DFT (PBEsol) run on SnPbSeTe [P2_1/m], -1.2% biaxial strain in the (100) plane finished: lattice constant a = 8.818 Å, unit cell dimension b = 4.320 Å, length of lattice vector c = 12.27 Å, mass density = 7.565 g cm⁻³, average nearest-neighbour interatomic distance = 3.017 Å, shortest center-to-vertex distance in the Te coordination polyhedron = 3.112 Å
DFT (PBEsol) run on ZrTiSi2 [Pmmm], at 8 GPa finished: lattice constant a = 3.718 Å, unit cell dimension b = 3.822 Å, length of lattice vector c = 4.214 Å, mass density = 5.415 g cm⁻³, average nearest-neighbour interatomic distance = 2.666 Å, shortest center-to-vertex distance in the Zr coordination polyhedron = 2.666 Å
DFT (PBEsol) run on Hf2TiNiSi8 [Pm], +4.5% biaxial strain in the (001) plane finished: lattice constant a = 7.272 Å, unit cell dimension b = 3.725 Å, length of lattice vector c = 7.261 Å, mass density = 6.150 g cm⁻³, average nearest-neighbour interatomic distance = 2.452 Å, shortest center-to-vertex distance in the Ni coordination polyhedron = 2.254 Å
DFT (PBE) run on TiMoNb3Ru5 [Pm], +3% uniaxial strain along [100] finished: lattice constant a = 7.113 Å, unit cell dimension b = 3.024 Å, length of lattice vector c = 7.325 Å, mass density = 9.839 g cm⁻³, average nearest-neighbour interatomic distance = 2.637 Å, shortest center-to-vertex distance in the Mo coordination polyhedron = 2.556 Å
DFT (PBEsol) run on Zr3Mo3Si2 [R32], -2% biaxial strain in the (0001) plane finished: lattice constant a = 7.100 Å, length of lattice vector c = 8.945 Å, mass density = 7.881 g cm⁻³, average nearest-neighbour interatomic distance = 2.596 Å, shortest center-to-vertex distance in the Mo coordination polyhedron = 2.534 Å, longest center-to-vertex distance in the Mo coordination polyhedron = 3.169 Å
DFT (PBE) run on CoNiCu [P3m1], -1% uniaxial strain along [1-100] finished: lattice constant a = 2.488 Å, length of lattice vector c = 6.217 Å, mass density = 8.964 g cm⁻³, average nearest-neighbour interatomic distance = 2.467 Å, shortest center-to-vertex distance in the Cu coordination polyhedron = 2.488 Å, longest center-to-vertex distance in the Cu coordination polyhedron = 2.566 Å
DFT (PBE) run on RuCu2Al [P4/mmm] finished: lattice constant a = 3.059 Å, length of lattice vector c = 5.568 Å, mass density = 8.132 g cm⁻³, average nearest-neighbour interatomic distance = 2.559 Å
DFT (PBEsol) run on CaTaNb2O6 [Amm2], -1.5% biaxial strain in the (100) plane finished: lattice constant a = 2.915 Å, unit cell dimension b = 11.52 Å, length of lattice vector c = 7.213 Å, mass density = 6.898 g cm⁻³, average nearest-neighbour interatomic distance = 2.009 Å, shortest center-to-vertex distance in the Nb coordination polyhedron = 1.914 Å
DFT (PBEsol) run on InGaAl2P4 [Pmm2] finished: lattice constant a = 3.931 Å, unit cell dimension b = 7.885 Å, length of lattice vector c = 5.543 Å, mass density = 3.503 g cm⁻³, average nearest-neighbour interatomic distance = 2.382 Å
rev-vdW-DF2 run on Ga2SbBr [P-6m2] finished: lattice constant a = 3.720 Å, length of lattice vector c = 20.05 Å, mass density = 4.714 g cm⁻³, average nearest-neighbour interatomic distance = 2.683 Å
DFT (PBEsol) run on Cu4PtNi2Al [R-3m], at 6 GPa finished: lattice constant a = 4.021 Å, length of lattice vector c = 19.76 Å, mass density = 10.69 g cm⁻³, average nearest-neighbour interatomic distance = 2.430 Å, shortest center-to-vertex distance in the Pt coordination polyhedron = 2.486 Å, longest center-to-vertex distance in the Pt coordination polyhedron = 2.511 Å
DFT (PBE) run on Pd3In3Sn2 [R3m], at 6 GPa finished: lattice constant a = 4.484 Å, length of lattice vector c = 28.57 Å, mass density = 9.021 g cm⁻³, average nearest-neighbour interatomic distance = 2.759 Å, shortest center-to-vertex distance in the In coordination polyhedron = 2.694 Å, longest center-to-vertex distance in the In coordination polyhedron = 3.458 Å
DFT (PBE) run on Sc2VC4 [Ibam] finished: lattice constant a = 7.730 Å, unit cell dimension b = 8.580 Å, length of lattice vector c = 4.873 Å
DFT (PBE) run on ordered Ge0.5Si0.5O2 [Ima2] finished: lattice constant a = 5.429 Å, unit cell dimension b = 9.224 Å, length of lattice vector c = 10.04 Å, mass density = 2.176 g cm⁻³, average nearest-neighbour interatomic distance = 1.660 Å, shortest center-to-vertex distance in the Ge coordination polyhedron = 1.731 Å
r2SCAN meta-GGA run on Ru5Rh [C2/m], +0.8% biaxial strain in the (001) plane finished: lattice constant a = 14.05 Å, unit cell dimension b = 2.702 Å, length of lattice vector c = 4.633 Å, mass density = 12.20 g cm⁻³, average nearest-neighbour interatomic distance = 2.657 Å, shortest center-to-vertex distance in the Rh coordination polyhedron = 2.682 Å
rev-vdW-DF2 run on Ge2SSe [P21/m], +2.4% biaxial strain in the (001) plane finished: lattice constant a = 4.461 Å, unit cell dimension b = 3.884 Å, length of lattice vector c = 10.67 Å, mass density = 4.603 g cm⁻³, average nearest-neighbour interatomic distance = 2.496 Å, shortest center-to-vertex distance in the Ge coordination polyhedron = 2.441 Å
DFT (PBEsol) run on ZrCd2 [I4/mmm], +1.5% biaxial strain in the (001) plane finished: lattice constant a = 3.165 Å, length of lattice vector c = 12.40 Å, mass density = 8.452 g cm⁻³, average nearest-neighbour interatomic distance = 3.023 Å, shortest center-to-vertex distance in the Zr coordination polyhedron = 3.069 Å, longest center-to-vertex distance in the Zr coordination polyhedron = 3.165 Å
PBE+D3(BJ) run on InGaSeTe [R3m], +2.4% biaxial strain in the (0001) plane finished: lattice constant a = 4.157 Å, length of lattice vector c = 24.41 Å, mass density = 5.333 g cm⁻³, average nearest-neighbour interatomic distance = 2.663 Å, shortest center-to-vertex distance in the Ga coordination polyhedron = 2.628 Å, longest center-to-vertex distance in the Ga coordination polyhedron = 2.704 Å
DFT (PBE) run on Li6TeO6 [R-3] finished: lattice constant a = 5.793 Å, length of lattice vector c = 13.66 Å, mass density = 3.329 g cm⁻³, average nearest-neighbour interatomic distance = 1.925 Å, shortest center-to-vertex distance in the Li coordination polyhedron = 1.922 Å, longest center-to-vertex distance in the Li coordination polyhedron = 2.107 Å; vs lab value: a = 7.92, c = 6.964 Å (diffraction)
r2SCAN meta-GGA run on Hf5N5O2 [C2/m], -0.5% uniaxial strain along [010] finished: lattice constant a = 10.36 Å, unit cell dimension b = 3.036 Å, length of lattice vector c = 9.072 Å, mass density = 12.02 g cm⁻³, average nearest-neighbour interatomic distance = 2.158 Å, shortest center-to-vertex distance in the Hf coordination polyhedron = 2.103 Å
DFT (PBE) run on ordered Hf0.5Ti0.5O2 [C2/m] finished: lattice constant a = 10.94 Å, unit cell dimension b = 3.945 Å, length of lattice vector c = 7.733 Å, mass density = 6.172 g cm⁻³, average nearest-neighbour interatomic distance = 1.959 Å, β angle of the conventional unit cell = 110.5 degrees; vs lab value: Hf0.5Ti0.5O2 (Pbcn): density 7.21 g/cm³
PBE+D3(BJ) run on W2SeTe3 [P-3m1], at 4 GPa finished: lattice constant a = 3.381 Å, length of lattice vector c = 26.11 Å, mass density = 10.65 g cm⁻³, average nearest-neighbour interatomic distance = 2.643 Å, shortest center-to-vertex distance in the Te coordination polyhedron = 2.693 Å, longest center-to-vertex distance in the Te coordination polyhedron = 2.700 Å
DFT (PBE) run on Ge2CO6 [C222], at 2.5 GPa finished: lattice constant a = 5.005 Å, unit cell dimension b = 8.547 Å, length of lattice vector c = 5.523 Å, mass density = 3.561 g cm⁻³, average nearest-neighbour interatomic distance = 1.546 Å, shortest center-to-vertex distance in the C coordination polyhedron = 1.386 Å
DFT (PBEsol) run on ordered Cd0.5Zn0.5O [P3m1] finished: lattice constant a = 3.384 Å, length of lattice vector c = 11.25 Å, mass density = 6.243 g cm⁻³, average nearest-neighbour interatomic distance = 2.040 Å